First-principles data

orthorhombic sodium germanate [Cmc2_1] by hybrid DFT (HSE06) => calculated direct gap E_g^dir 5.16 eV, calculated electronic band gap E_g with SOC included 4.92 eV
orthorhombic ScTe5 [Cmcm] by r2SCAN+rVV10 => volume per atom 34 A^3/atom
monoclinic RbAgPS3 [P2_1/c] by DFT (r2SCAN) => volume per atom 27 A^3/atom
MgFeCo [Imma] by r2SCAN, with independent particles => imaginary refractive index k of the film at 365 nm 2.63, real part of the film's complex refractive index at 365 nm 1.54
CuZn2AlTe4 [I-42m] by r2SCAN+rVV10 => lattice contribution to the thermal conductivity at room temperature, maximized over direction (Boltzmann equation, r2SCAN functional) 12.64 W/(m·K)
Hf3ZnO [Cmcm] by DFT (r2SCAN) => electron-phonon resistivity at 300 K 46 μΩ cm
orthorhombic HfVIr [Cmcm] by DFT (r2SCAN) => volume per atom 16 A^3/atom
orthorhombic Ba2IrO5 [Pnma], temperature: 300 by Boltzmann equation in the hybrid HSE06 => average fractional linewidth Γ/ω at room temperature from the HSE06 phonon BTE 4.32 %, κ_C/(κ_P + κ_C) at room temperature (phonon BTE, HSE06) 27.83 %
CaMgF4 [C2/c] by hybrid DFT (HSE06) => calculated band gap 9.4 eV
tetragonal Ag2BeGeO4 [I-4] by r2SCAN with the gap of HSE06, with independent particles => largest principal value of the long-wavelength refractive index n_∞ 1.99, single-oscillator energy E_0 7.8 eV
Cu2InBS4 [I-4] by hybrid DFT (HSE06) => calculated direct gap E_g^dir 2.44 eV
MnVO4 [C2/c] by r2SCAN+U => bulk elastic modulus 75 GPa
In2Bi [P63/mmc] by DFT (LDA) => mass density 9.02 g/cm³, energy above the convex hull of competing phases 16 meV/atom, density of states at the Fermi level 0.45 per eV per atom
tetragonal CsCd4P3 [P4/mmm], temperature: 900, bands: hse06, doping: 19 by r2SCAN's bands fitted to HSE06's (with spin-orbit coupling) => signed HSE06+SOC energy gap of the underlying bands (negative = overlap) 1.20 eV
rhombohedral magnesium zirconate [R-3], temperature: 300 by DFT (r2SCAN) => c-axis lattice thermal conductivity at room temperature from the Boltzmann transport equation with r2SCAN 9.29 W/(m·K)
orthorhombic Cu2CdSiTe2Se2 [Fmm2] by r2SCAN+rVV10 => bulk elastic modulus 62 GPa
wurtzite InP [P63mc] by HSE06+D3 => calculated band gap 1.7 eV [experiment: InP (P63mc): band gap = 1.42 eV (nanostructure, 300 K, photoluminescence)]
cubic RuRhGa2 [Fm-3m] by DFT (r2SCAN) => G-modulus 107 GPa, E-modulus 277 GPa
tetragonal CsI2F [P4/mmm] by r2SCAN+rVV10 => net magnetic moment μ 0.0 μB per atom
cubic Ti6InBi [Pm-3] by DFT (r2SCAN) => heat of formation -0.2 eV/atom
orthorhombic DyTiFe5Co6 [Imm2] by DFT (r2SCAN) => bulk elastic modulus 156 GPa
monoclinic Hf4ON [P2_1/c] by DFT (r2SCAN) => net magnetic moment μ 0.0 μB per atom
orthorhombic Zn5Te4S [Imm2] by derived from AMSET without the carriers' screening of phonons (r2SCAN's bands fitted to HSE06's, with spin-orbit coupling), and from the phonons' Boltzmann equation (r2SCAN+rVV10) => figure of merit zT at 900 K and optimal hole doping, with κ_l scaled from its 300 K value 0.284
Ti4FeZn [P4/mmm] by DFT (r2SCAN) => volume per atom 15 A^3/atom
monoclinic ScZr2N3 [C2/m] by DFT (r2SCAN) => heat of formation -2.0 eV/atom
cubic CuIn4 [Im-3m] by r2SCAN+rVV10 => bulk elastic modulus 56 GPa
SrCuF4 [I4/mcm] by r2SCAN+U => volume per atom 14 A^3/atom [experiment: volume = 14.16 Å³/atom (diffraction)]
orthorhombic SiAs2 [Pbam] by r2SCAN+D4 => calculated band gap 1.2 eV
orthorhombic Y3Ge3Si2 [Fdd2] by DFT (r2SCAN) => heat of formation -0.8 eV/atom
monoclinic CdZn2S3 [Cc] by DFT (r2SCAN) => G-modulus 28 GPa, E-modulus 74 GPa
orthorhombic LuCuO3 [Pnma] by strained cells' stresses (r2SCAN+U) => longitudinal elastic modulus (AMSET input) 245 GPa
Ge2SiAs3 [C2/m] by r2SCAN+rVV10 => heat of formation -0.1 eV/atom